Calculated properties

rVV10 predicts that Hg3As2Cl2 [P-1, triclinic] has a harmonic mean of the directional hole effective masses of 0.216 m0, a G_VRH of 7.48 GPa, an isotropic Young's modulus in the Voigt–Reuss–Hill (VRH) scheme of 20.24 GPa and an isotropic Poisson ratio (VRH) of 0.352.
PET-OMat-S (machine-learned potential) predicts that BaCaMg [I4mm, tetragonal] has a frequency of the lowest Γ-point optical mode (negative values denote imaginary frequencies) of 83.86 1/cm.
r2SCAN predicts that ScZrCoZn [P4mm, tetragonal] has a formation energy of -0.36 eV atom⁻¹.
r2SCAN predicts that Be2Cd2S3Se [P3m1] has a mass density of 4.281 g/cm^3, a mean nearest-neighbour distance of 2.256 Å, a cell parameter a of 3.791 Å, a lattice constant c of 13.03 Å and a mean distance d_avg of the 4 nearest atoms from the Be site of 2.240 Å.
HSE06 gives ZrTiSi [I4/mmm] a frequency of the lowest Γ-point optical mode (negative values denote imaginary frequencies) of 145.4 1/cm.
HSE06+D3 gives bismuth sulfoiodide [P3m1, trigonal] a volume of 33.4 Å³ per atom. In the lab, BiSI (Pnma) shows a volume of 29.62 Å³/atom (diffraction).
r2SCAN gives RbIO3 [R3m] a frequency of the lowest Γ-point optical mode (negative values denote imaginary frequencies) of 80.60 1/cm.
HSE06 predicts that AlPbO3 [P-31m, trigonal] (+1% uniaxial deformation along [11-20]) has a theoretical energy gap of 1.40 eV.